Relaxed structures from a DFT study of Ba on Zn's site in ZnSe (F-43m)

They can include metastable forms and reference structures, such as a clean host or a free molecule. Learned potentials proposed many of the starting structures, and made any amorphous part.

A periodic cell (BaSe64Zn63, charge +1, atomic moments summing to 0.7 μB), relaxed in r2SCAN with forces of up to 0.11 eV/Å left:
128
Lattice="-11.333 0 11.333 0 11.333 11.333 -11.333 11.333 0" pbc="T T T"
Zn -2.798 2.798 0.001
Zn -5.588 5.585 0.028
Zn -5.692 2.877 2.843
Zn -8.508 5.721 2.825
Zn -2.994 0.126 2.995
Zn -11.393 8.369 3.04
Se -7.09 7.113 4.244
Se -9.942 9.925 4.239
Se -4.259 4.273 4.256
Se -12.765 12.782 4.287
Zn -8.491 2.876 5.643
Zn -0.028 5.616 5.614
Zn -5.665 0.07 5.667
Zn -2.846 2.883 5.694
Zn -11.304 5.585 5.746
Zn -5.668 5.701 5.666
Zn -14.177 8.463 5.714
Zn -8.514 8.51 5.668
Zn -11.356 11.335 5.681
Zn -5.655 11.297 5.678
Zn -8.501 14.134 5.666
Se -7.077 4.272 7.075
Se -9.917 7.082 7.087
Se -4.249 7.115 7.084
Se -12.758 9.902 7.088
Se -7.1 9.914 7.09
Se -9.932 12.745 7.092
Se -15.574 12.767 7.093
Se -12.758 15.611 7.112
Zn -8.337 0.125 8.34
Zn -11.33 2.797 8.535
Zn -5.64 2.883 8.489
Zn -14.142 5.623 8.523
Zn -8.504 5.672 8.499
Zn -2.825 5.734 8.509
Zn -16.954 8.463 8.489
Zn -11.336 8.491 8.508
Zn -5.684 8.507 8.506
Zn -14.165 11.332 8.502
Zn -8.514 11.335 8.509
Zn -5.654 14.126 8.508
Zn -11.341 14.174 8.506
Zn -8.481 16.944 8.48
Se -9.912 4.245 9.909
Se -12.746 7.066 9.92
Se -7.091 7.08 9.916
Se -15.579 9.902 9.908
Se -9.921 9.907 9.922
Se -4.26 9.916 9.933
Se -12.75 12.748 9.917
Se -7.094 12.742 9.93
Se -18.38 12.782 9.901
Se -15.554 15.611 9.91
Se -9.925 15.596 9.925
Se -12.722 18.516 9.944
Zn -8.488 2.86 11.325
Zn -5.719 5.616 11.307
Zn -11.33 5.652 11.335
Zn -19.628 8.371 11.273
Zn -14.158 8.491 11.329
Zn -8.508 8.491 11.336
Zn -16.986 11.335 11.31
Zn -11.334 11.331 11.333
Zn -14.161 14.173 11.326
Zn -8.509 14.169 11.336
Zn -11.336 17.026 11.331
Zn -3.015 8.403 11.374
Zn -5.685 11.33 11.353
Ba -11.212 21.849 11.467
Se -15.58 7.082 12.748
Se -18.427 9.924 12.723
Se -12.745 9.907 12.745
Se -15.575 12.744 12.735
Se -12.741 15.596 12.742
Se -9.945 18.513 12.721
Se -12.756 4.245 12.753
Se -9.915 7.065 12.751
Se -7.088 9.9 12.761
Se -9.917 12.747 12.75
Se -4.287 12.774 12.765
Se -21.166 12.866 12.83
Se -18.41 15.557 12.758
Se -7.111 15.605 12.755
Se -15.682 18.297 12.789
Se -13.296 20.857 13.294
Zn -11.34 2.859 14.176
Zn -14.167 5.672 14.162
Zn -16.998 8.51 14.151
Zn -11.33 8.491 14.158
Zn -14.157 11.334 14.152
Zn -8.502 11.331 14.165
Zn -19.814 11.384 14.183
Zn -17 14.134 14.165
Zn -11.33 14.169 14.159
Zn -14.186 16.944 14.186
Zn -19.844 16.971 14.155
Zn -17.039 19.802 14.18
Se -12.751 7.08 15.574
Se -15.576 9.913 15.566
Se -9.906 9.901 15.578
Se -18.387 12.722 15.611
Se -12.736 12.741 15.573
Se -7.091 12.764 15.576
Se -15.585 15.525 15.598
Se -21.241 15.557 15.589
Se -9.911 15.604 15.556
Se -18.416 18.358 15.585
Se -12.789 18.272 15.708
Se -15.661 21.201 15.669
Zn -14.161 8.507 16.982
Zn -11.313 11.33 16.982
Zn -14.157 14.127 17.012
Zn -16.997 16.951 17.003
Zn -19.821 19.802 16.961
Se -21.212 18.297 18.317
Se -18.33 21.202 18.337
Se -12.733 9.915 18.406
Se -15.581 12.711 18.417
Se -9.9 12.772 18.38
Se -18.402 15.525 18.414
Se -12.744 15.519 18.448
Se -15.571 18.347 18.428
Zn -11.292 8.403 19.651
Zn -14.156 11.351 19.842
Se -20.707 20.859 20.705
Se -12.754 12.737 21.245
Se -18.294 18.274 21.211
Se -15.551 15.52 21.254

A periodic cell (BaSe27Zn26, charge +1, atomic moments summing to 0.7 μB), relaxed in r2SCAN with forces of up to 0.12 eV/Å left:
54
Lattice="-8.4998 0 8.4998 0 8.4998 8.4998 -8.4998 8.4998 0" pbc="T T T"
Zn -2.903 2.911 0.199
Zn -5.514 5.557 0.177
Zn -8.46 5.694 2.833
Zn -5.668 2.828 2.942
Zn -2.789 5.677 2.919
Zn -11.319 8.55 2.886
Se -7.057 7.09 4.239
Se -4.219 4.254 4.302
Se -9.891 9.939 4.27
Zn -8.5 2.981 5.613
Zn -11.277 5.671 5.609
Zn -13.983 8.486 5.616
Zn -5.651 5.702 5.673
Zn -8.481 8.501 5.651
Zn -11.282 11.364 5.707
Se -7.065 4.267 7.079
Se -9.893 7.067 7.058
Se -4.208 7.108 7.089
Se -12.7 9.908 7.097
Se -7.057 9.912 7.07
Se -9.842 12.799 7.111
Zn -5.709 2.781 8.489
Zn -8.487 5.684 8.488
Zn -11.279 8.489 8.488
Zn -5.656 8.52 8.501
Zn -8.456 11.324 8.501
Zn -11.387 14.124 8.554
Se -15.668 9.82 9.74
Se -7.065 7.085 9.911
Se -9.868 9.894 9.918
Se -12.786 12.678 9.871
Se -9.89 4.287 9.959
Se -12.664 7.073 9.952
Se -4.284 9.916 9.987
Se -7.049 12.712 9.962
Se -10.071 15.462 10.087
Zn -14.269 8.492 11.19
Zn -16.991 11.207 11.208
Zn -5.638 5.653 11.274
Zn -8.452 8.508 11.342
Zn -11.315 11.335 11.274
Se -12.852 9.911 12.552
Se -15.533 12.593 12.566
Se -9.902 12.776 12.647
Se -12.689 15.544 12.674
Se -9.842 7.106 12.845
Se -7.087 9.87 12.874
Zn -11.527 8.56 14.002
Zn -16.892 13.937 13.987
Zn -14.16 11.282 14.1
Se -10.418 10.413 15.228
Se -14.997 15.025 15.208
Se -12.709 12.701 15.513
Ba -8.795 8.111 16.16

A periodic cell (BaSe27Zn26, charge +1, atomic moments summing to 0.7 μB), relaxed in r2SCAN with forces of up to 0.10 eV/Å left:
54
Lattice="-8.4998 0 8.4998 0 8.4998 8.4998 -8.4998 8.4998 0" pbc="T T T"
Ba -0.517 0.378 0.671
Se -9.859 9.87 4.099
Se -4.194 4.246 4.154
Se -7.067 7.098 4.153
Zn -2.781 2.822 5.539
Zn -5.61 5.688 5.54
Zn -8.367 2.876 5.553
Zn -8.476 8.506 5.612
Zn -11.322 5.682 5.663
Se -7.033 4.319 6.986
Se -9.892 7.104 7.037
Se -4.231 7.084 7.01
Se -12.686 9.92 6.986
Se -7.072 9.908 7.042
Se -9.888 12.716 7
Zn -5.548 2.929 8.291
Zn -2.904 5.55 8.326
Zn -8.461 5.703 8.438
Zn -5.65 8.498 8.445
Zn -11.306 8.535 8.459
Zn -8.492 11.332 8.464
Se -9.869 4.24 9.837
Se -4.153 9.871 9.832
Se -12.718 7.097 9.857
Se -7.064 7.1 9.876
Se -9.906 9.935 9.887
Se -12.766 12.741 9.912
Se -7.042 12.727 9.859
Se -15.145 10.35 10.159
Se -10.375 15.027 10.29
Zn -5.589 11.32 11.245
Zn -11.287 5.683 11.251
Zn -5.688 5.692 11.312
Zn -14.065 8.501 11.306
Zn -8.489 8.524 11.29
Zn -11.322 11.333 11.322
Zn -8.416 3.025 11.395
Zn -8.42 14.045 11.354
Zn -11.514 16.915 11.455
Se -9.893 7.088 12.693
Se -12.746 9.942 12.745
Se -7.02 9.918 12.668
Se -9.92 12.734 12.759
Se -15.568 12.866 12.84
Se -12.873 15.562 12.861
Zn -11.332 8.488 14.064
Zn -8.482 5.795 14.224
Zn -5.764 8.52 14.235
Zn -14.168 11.352 14.152
Se -10.104 10.206 15.237
Se -12.832 12.846 15.551
Se -15.696 15.728 15.683
Zn -11.39 11.465 16.873
Zn -14.235 14.275 16.946

A periodic cell (BaSe27Zn26, charge +2), relaxed in HSE06:
54
Lattice="-8.4998 0 8.4998 0 8.4998 8.4998 -8.4998 8.4998 0" pbc="T T T"
Zn -5.717 3.132 2.782
Zn -2.921 0.539 2.915
Zn -8.609 5.634 3.141
Se -4.248 4.408 4.251
Se -7.122 7.149 4.276
Se -9.903 10.084 4.39
Zn -5.554 0.54 5.557
Zn -2.782 3.13 5.717
Zn -5.701 5.742 5.7
Zn -8.529 8.532 5.718
Zn -5.656 11.243 5.655
Zn -8.482 2.75 5.786
Zn -11.241 5.515 5.761
Se -7.081 4.257 7.083
Se -9.921 7.062 7.08
Se -4.277 7.151 7.121
Se -7.127 9.966 7.125
Se -12.606 10.087 7.1
Se -9.836 13.061 7.165
Zn -13.856 5.631 8.393
Zn -11.212 2.752 8.516
Zn -5.785 2.754 8.485
Zn -8.499 5.66 8.499
Zn -11.278 8.535 8.473
Zn -5.723 8.534 8.525
Zn -8.502 11.449 8.498
Ba -8.496 15.819 8.502
Zn -3.143 5.639 8.61
Se -15.668 9.797 9.829
Se -7.163 13.058 9.835
Se -9.915 4.257 9.918
Se -12.722 7.149 9.878
Se -7.077 7.061 9.922
Se -9.874 9.968 9.877
Se -4.394 10.087 9.9
Se -12.843 12.558 9.93
Se -10.712 15.343 10.716
Zn -8.515 2.752 11.214
Zn -5.761 5.515 11.241
Zn -11.297 5.742 11.299
Zn -8.471 8.535 11.277
Zn -14.203 8.552 11.295
Zn -11.345 11.246 11.347
Se -7.095 10.087 12.606
Se -9.876 7.153 12.724
Se -15.572 12.555 12.657
Se -12.748 9.836 12.752
Se -9.927 12.557 12.848
Se -12.773 15.36 12.776
Zn -8.394 5.632 13.856
Zn -11.293 8.556 14.207
Se -14.779 15.345 14.782
Se -12.653 12.553 15.572
Se -9.825 9.795 15.675

A periodic cell (BaSe27Zn26), relaxed in HSE06 with forces of up to 0.17 eV/Å left:
54
Lattice="-8.4998 0 8.4998 0 8.4998 8.4998 -8.4998 8.4998 0" pbc="T T T"
Zn -2.863 0.071 2.932
Zn -5.639 2.878 2.864
Zn -8.449 5.63 2.942
Se -4.217 4.289 4.285
Se -7.056 7.103 4.282
Se -9.897 9.958 4.289
Zn -5.569 0.071 5.637
Zn -8.438 2.925 5.645
Zn -5.621 5.72 5.704
Zn -8.498 8.513 5.686
Zn -11.292 11.4 5.709
Se -7.048 4.289 7.099
Se -9.918 7.084 7.084
Se -4.176 7.125 7.131
Se -7.073 9.926 7.106
Se -12.712 9.957 7.104
Se -9.869 12.837 7.133
Ba -0.529 7.91 7.96
Zn -5.775 2.738 8.513
Zn -8.496 5.694 8.506
Zn -11.315 8.513 8.503
Zn -5.647 8.537 8.533
Zn -8.473 11.359 8.527
Zn -11.354 2.922 8.564
Zn -14.061 5.63 8.553
Zn -11.484 14.038 8.61
Se -15.745 9.775 9.752
Se -12.719 7.101 9.945
Se -7.071 7.101 9.93
Se -9.895 9.926 9.928
Se -12.874 12.621 9.941
Se -7.059 12.784 9.942
Se -9.902 4.289 9.953
Se -4.227 9.947 9.953
Se -10.248 15.255 10.32
Zn -8.488 2.736 11.223
Zn -14.28 8.528 11.219
Zn -11.324 11.343 11.344
Zn -14.157 14.182 11.343
Zn -11.297 5.719 11.381
Zn -8.468 8.536 11.353
Se -12.873 9.93 12.628
Se -15.559 12.619 12.624
Se -9.87 7.125 12.826
Se -7.051 9.945 12.776
Se -9.912 12.734 12.762
Se -12.747 15.597 12.752
Zn -11.465 8.613 14.036
Zn -16.895 14.033 14.014
Zn -14.156 11.344 14.177
Zn -11.342 14.163 14.161
Se -15.176 15.246 15.244
Se -10.218 10.283 15.282
Se -12.738 12.732 15.592

A periodic cell (BaSe27Zn26, charge +1, net moment 1 μB), relaxed in HSE06 with forces of up to 0.20 eV/Å left:
54
Lattice="-8.4998 0 8.4998 0 8.4998 8.4998 -8.4998 8.4998 0" pbc="T T T"
Zn -5.714 3.028 2.792
Zn -2.974 0.291 2.952
Zn -8.58 5.606 3.053
Se -4.261 4.352 4.247
Se -7.124 7.126 4.254
Se -9.93 10.019 4.321
Zn -5.549 0.29 5.532
Zn -8.498 2.789 5.744
Zn -2.812 3.019 5.694
Zn -11.315 5.632 5.691
Zn -5.7 5.728 5.681
Zn -8.534 8.535 5.689
Zn -5.668 11.29 5.65
Se -7.09 4.266 7.078
Se -9.932 7.085 7.077
Se -4.272 7.125 7.108
Se -12.685 10.02 7.076
Se -7.121 9.956 7.101
Se -9.873 12.955 7.133
Zn -13.95 5.609 8.425
Zn -11.264 2.793 8.509
Zn -5.767 2.78 8.485
Zn -8.512 5.676 8.493
Zn -11.317 8.536 8.473
Zn -5.708 8.537 8.514
Zn -8.512 11.412 8.495
Ba -8.532 16.021 8.491
Zn -3.076 5.603 8.566
Se -9.929 4.27 9.916
Se -12.75 7.126 9.883
Se -7.091 7.084 9.915
Se -15.643 9.855 9.865
Se -9.903 9.953 9.887
Se -4.343 10.024 9.915
Se -12.858 12.614 9.936
Se -7.15 12.961 9.853
Se -10.53 15.26 10.515
Zn -8.526 2.78 11.238
Zn -5.713 5.628 11.296
Zn -11.327 5.728 11.308
Zn -14.204 8.549 11.302
Zn -8.489 8.537 11.299
Zn -11.355 11.289 11.339
Se -15.573 12.612 12.648
Se -9.899 7.126 12.734
Se -12.763 9.868 12.743
Se -7.088 10.023 12.666
Se -12.761 15.538 12.743
Se -9.954 12.619 12.839
Zn -8.443 5.603 13.93
Zn -11.326 8.552 14.181
Se -14.992 15.259 14.976
Se -9.896 9.877 15.614
Se -12.668 12.62 15.551

A periodic cell (BaSe27Zn26, charge +2), relaxed in DD-RSH-CAM with forces of up to 0.20 eV/Å left:
54
Lattice="-8.4998 0 8.4998 0 8.4998 8.4998 -8.4998 8.4998 0" pbc="T T T"
Zn -5.718 3.143 2.781
Zn -2.932 0.539 2.927
Zn -8.616 5.632 3.152
Se -4.248 4.418 4.251
Se -7.127 7.154 4.277
Se -9.908 10.091 4.392
Zn -5.546 0.55 5.548
Zn -2.781 3.14 5.719
Zn -5.704 5.749 5.702
Zn -8.535 8.537 5.719
Zn -5.652 11.234 5.652
Zn -8.482 2.738 5.795
Zn -11.241 5.51 5.76
Se -7.08 4.255 7.081
Se -9.924 7.06 7.078
Se -4.279 7.157 7.126
Se -7.13 9.97 7.126
Se -12.604 10.096 7.097
Se -9.836 13.075 7.163
Zn -13.843 5.628 8.386
Zn -11.204 2.739 8.518
Zn -5.793 2.742 8.485
Zn -8.499 5.656 8.499
Zn -11.277 8.54 8.467
Zn -5.724 8.539 8.531
Zn -8.502 11.454 8.498
Ba -8.496 15.842 8.502
Zn -3.154 5.638 8.617
Se -15.678 9.78 9.819
Se -7.161 13.072 9.836
Se -9.917 4.256 9.92
Se -7.075 7.059 9.924
Se -12.72 7.154 9.872
Se -9.872 9.972 9.874
Se -4.396 10.094 9.905
Se -12.847 12.545 9.931
Se -10.707 15.349 10.712
Zn -8.517 2.738 11.206
Zn -5.759 5.51 11.242
Zn -11.294 5.75 11.297
Zn -14.207 8.548 11.291
Zn -8.465 8.54 11.276
Zn -11.348 11.238 11.351
Se -7.093 10.095 12.604
Se -9.87 7.158 12.722
Se -15.571 12.542 12.652
Se -12.748 9.82 12.751
Se -12.777 15.363 12.781
Se -9.928 12.544 12.852
Zn -8.387 5.631 13.844
Zn -11.289 8.55 14.212
Se -14.778 15.354 14.78
Se -12.648 12.54 15.571
Se -9.816 9.777 15.685

A periodic cell (BaSe27Zn26), relaxed in DD-RSH-CAM:
54
Lattice="-8.4998 0 8.4998 0 8.4998 8.4998 -8.4998 8.4998 0" pbc="T T T"
Zn -2.862 0.076 2.937
Zn -5.639 2.879 2.864
Zn -8.445 5.631 2.946
Se -4.216 4.291 4.286
Se -7.052 7.106 4.287
Se -9.894 9.964 4.296
Zn -5.563 0.075 5.638
Zn -8.434 2.929 5.646
Zn -5.612 5.725 5.709
Zn -8.497 8.513 5.689
Zn -11.286 11.408 5.715
Se -7.045 4.295 7.102
Se -9.919 7.084 7.082
Se -4.167 7.13 7.136
Se -7.072 9.928 7.107
Se -12.706 9.963 7.107
Se -9.864 12.848 7.138
Ba -0.552 7.877 7.941
Zn -5.782 2.731 8.51
Zn -8.496 5.696 8.505
Zn -11.312 8.513 8.505
Zn -5.647 8.535 8.533
Zn -8.474 11.36 8.527
Zn -11.354 2.926 8.569
Zn -14.055 5.63 8.556
Zn -11.49 14.029 8.613
Se -15.766 9.757 9.731
Se -12.714 7.105 9.949
Se -7.071 7.101 9.93
Se -9.893 9.928 9.929
Se -12.883 12.613 9.943
Se -7.059 12.785 9.943
Se -9.898 4.295 9.957
Se -4.228 9.948 9.953
Se -10.254 15.251 10.327
Zn -8.49 2.729 11.217
Zn -14.289 8.525 11.211
Zn -11.322 11.343 11.345
Zn -14.156 14.183 11.345
Zn -11.292 5.724 11.389
Zn -8.468 8.535 11.354
Se -12.882 9.933 12.618
Se -15.557 12.611 12.616
Se -9.865 7.13 12.834
Se -7.05 9.947 12.775
Se -9.914 12.735 12.763
Se -12.746 15.595 12.752
Zn -11.474 8.614 14.028
Zn -16.891 14.024 14.008
Zn -14.156 11.343 14.178
Zn -11.342 14.162 14.161
Se -15.169 15.241 15.239
Se -10.226 10.292 15.275
Se -12.737 12.733 15.589

A periodic cell (BaSe27Zn26, charge +1, net moment 1 μB), relaxed in DD-RSH-CAM:
54
Lattice="-8.4998 0 8.4998 0 8.4998 8.4998 -8.4998 8.4998 0" pbc="T T T"
Zn -5.713 3.036 2.794
Zn -2.976 0.309 2.951
Zn -8.587 5.606 3.066
Se -4.261 4.367 4.245
Se -7.127 7.133 4.262
Se -9.932 10.032 4.322
Zn -5.553 0.31 5.534
Zn -5.663 11.287 5.645
Zn -2.813 3.033 5.694
Zn -5.701 5.732 5.685
Zn -8.539 8.54 5.691
Zn -8.501 2.774 5.761
Se -7.096 4.268 7.077
Se -9.932 7.081 7.074
Se -4.278 7.136 7.109
Se -12.682 10.033 7.079
Se -7.119 9.96 7.101
Se -9.877 12.967 7.133
Zn -13.942 5.609 8.418
Zn -11.246 2.777 8.504
Zn -5.78 2.774 8.481
Zn -8.513 5.673 8.495
Zn -11.313 8.54 8.469
Zn -5.71 8.54 8.52
Zn -8.513 11.411 8.492
Ba -8.521 15.957 8.482
Zn -3.091 5.604 8.569
Se -15.661 9.841 9.843
Se -9.929 4.267 9.912
Se -12.745 7.133 9.881
Se -7.091 7.081 9.915
Se -9.903 9.962 9.889
Se -4.343 10.037 9.909
Se -12.864 12.601 9.933
Se -7.15 12.967 9.857
Se -10.53 15.276 10.509
Zn -8.525 2.772 11.227
Zn -5.71 5.623 11.297
Zn -11.32 5.734 11.306
Zn -14.213 8.55 11.294
Zn -8.486 8.54 11.296
Zn -11.36 11.286 11.345
Se -15.574 12.604 12.642
Se -9.896 7.138 12.731
Se -12.764 9.849 12.743
Se -7.097 10.035 12.665
Se -12.763 15.537 12.745
Se -9.948 12.605 12.846
Zn -8.439 5.603 13.918
Zn -11.314 8.554 14.193
Zn -11.316 14.123 14.19
Se -15 15.279 14.977
Se -9.864 9.842 15.644
Se -12.662 12.606 15.556
